1. tetragonal NbIr₄Al₅ (P4/mmm), tin on the aluminum site (site 3 of 3), on 1 of 20 sublattice sites: r²SCAN lattice constant a 2.955 Å, lattice constant c 16.34 Å, mean distance from the doped site to its 8 nearest neighbours 2.679 Å, change in volume per atom 1.548 %
2. monoclinic TaAs₂ (tantalum diarsenide) (C2/m): HISS+SOC calculated gap between filled and empty levels 0.000 eV
3. monoclinic HfSeTe (P2₁/m), free-standing 2D crystal, N = 2 layers: rev-vdW-DF2 density of states within about 0.2 eV of the Fermi level 0.159 states/eV per atom
4. cubic Mg₃AgIn (Pm3̄m), neutral silver antisite on the indium site, 30 atoms per supercell: HSE06 density of states within about 0.4 eV of the Fermi level 0.286 states/eV per atom
5. tetragonal CaY₂AlO (P4/mmm): optB88-vdW density of states within about 0.4 eV of the Fermi level 0.449 states/eV per atom
6. Sr2MgPd4Sb3 (P-4m2), Bi substituting for Sb (5-fold site), 16.7% Bi: HSE06 density of states within about 0.4 eV of the Fermi level 0.325 states/eV per atom
7. NaGaO2, (010) film, about 7 Å thick: HISS ionization energy 7.53 eV
8. monoclinic Pt₅Pd₂Zn (C2/m), neutral platinum vacancy (next to 4 Pd, 6 Pt and 2 Zn), relative to the pure elements, supercell of 32 atoms: HSE06 (remark: doubtful: it includes the strain energy of another functional's geometry) formation energy 1.67 eV
9. Ga7HgP4As4 (P1), middle pair: MS1 (remark: doubtful: it includes the strain energy of another functional's geometry) interaction energy of the pair (negative for attraction) -0.216 eV
10. tetragonal NbW₃Co₈ (P4̄m2): r2SCAN+rVV10 density of states within about 0.4 eV of the Fermi level 1.037 states/eV per atom, spin polarisation near the Fermi level -23.06 %, largest spin moment on one atom 1.876 μB
11. monoclinic MgAl₄O₇ (C2/c), neutral magnesium vacancy, 48 atoms per supercell: PBEsol net spin moment of the cell 2 μB, largest spin moment on one atom 0.378 μB
12. tetragonal Sn₆SiO₈ (I4̄m2), rhenium on the tin site, on 1 of 12 sublattice sites: r²SCAN (remark: doubtful: two programs disagree under PBEsol) mean distance from the doped site to its 2 nearest neighbours 1.913 Å
13. (010)-oriented monoclinic CaLaCuTe₃ surface (P2₁/m), 8.6 Å thick layer: PBEsol surface energy 0.59 J/m²
14. Y2Se3 (C2/m), neutral Y vacancy (site 3 of 3), 30-atom cell, Y-rich: r2SCAN+D3(BJ)-ATM (remark: doubtful: it includes the strain energy of another functional's geometry) formation energy 8.27 eV
15. FeZrAs2 (P4/nmm): LAK density of states within about 0.4 eV of the Fermi level 0.451 states/eV per atom
16. ordered In₀.₅Ga₀.₅N, slab model of the (100) surface, approximately 8 Å in thickness, {11-20}-oriented with respect to the parent hexagonal axes: HSE06 calculated smallest direct gap 1.722 eV
17. (010)-oriented orthorhombic ordered Cd₀.₈Hg₀.₂S₀.₈Se₀.₂ surface (Imm2), 6.3 Å thick layer: HSE06 mean distance to the nearest neighbour 2.505 Å, distance between the film's outermost nuclei 4.653 Å, shortest distance between two atoms 2.464 Å
18. monoclinic NaTlS₃ (Cm): r²SCAN calculated widest gap near the Fermi level 1.345 eV, calculated gap between filled and empty levels 1.345 eV
19. NiAs-type aluminum phosphide (P6₃/mmc), niobium on the aluminum site, on 1 of 24 sublattice sites: HSE06 density of states within about 0.4 eV of the Fermi level 0.173 states/eV per atom
20. cubic Pd₄Al (P2₁3): HSE06 density of states within about 0.4 eV of the Fermi level 0.352 states/eV per atom
21. Pd14CuBi (Amm2), neutral Pd vacancy (site 4 of 7), 32-atom cell, from the pure elements: r2SCAN+SOC (remark: doubtful: it includes the strain energy of another functional's geometry) formation energy 1.31 eV
22. monoclinic CoFePdNi (P2/m): BEEF-vdW magnetic moment 1.38 μB per atom; vs experiment: Fe0.25Co0.25Ni0.25Pd0.25 (alloy, Fm-3m): saturation moment per atom = 1.458 μB (50 K, isothermal magnetization curve)
23. Mg4SnSiO8 (P3m1), neutral Sn interstitial, 42-atom cell: r²SCAN calculated widest gap near the Fermi level 2.414 eV, calculated gap between filled and empty levels 2.414 eV
24. (101̄0)-oriented hexagonal PtTe surface (P6₃/mmc), 11.0 Å thick layer: PBEsol work function 4.66 eV
25. (100)-oriented tetragonal RhNiP surface (P4/nmm), 6.9 Å thick layer: r2SCAN+rVV10 work function 4.96 eV
26. monoclinic YAgSeTe (C2/m): HSE06 calculated band gap 2.29 eV
27. Cu2GeO3 (Cc), Si substituting for Ge, 25% Si: optB86b-vdW calculated widest gap near the Fermi level 0.336 eV, calculated gap between filled and empty levels 0.336 eV
28. trigonal Mg₂ZnO₃ (P3̄m1), neutral zinc vacancy, relative to the pure elements, supercell of 24 atoms: PBEsol formation energy 5.43 eV
29. hexagonal CaPt₃PdB (P6/mmm), neutral platinum antisite on the palladium site, relative to the pure elements, supercell of 36 atoms: HSE06 (remark: doubtful: it includes the strain energy of another functional's geometry) formation energy 0.05 eV
30. trigonal BaTa₂O₆ (barium metatantalate) (P3̄1m): HSE06 elastic constant C44 29.29 GPa, Poisson's ratio (Hill average) 0.319, longitudinal speed of sound in a polycrystal 4.634 km/s, transverse speed of sound in a polycrystal 2.388 km/s, elastic Debye temperature 318.2 K
31. rhombohedral ordered Hf₀.₂₅Ti₁.₇₅CN (R3m), bismuth on the titanium site (site 6 of 7), Bi doping level: 4.76%: r²SCAN lattice constant a 3.087 Å, lattice constant c 60.52 Å, mean distance from the doped site to its 6 nearest neighbours 2.321 Å, change in volume per atom 2.973 %
32. orthorhombic Sn₂InSbSe₅ (Cmc2₁), free-standing 2D crystal, N = 2 layers: r2SCAN+rVV10 ionization energy 4.77 eV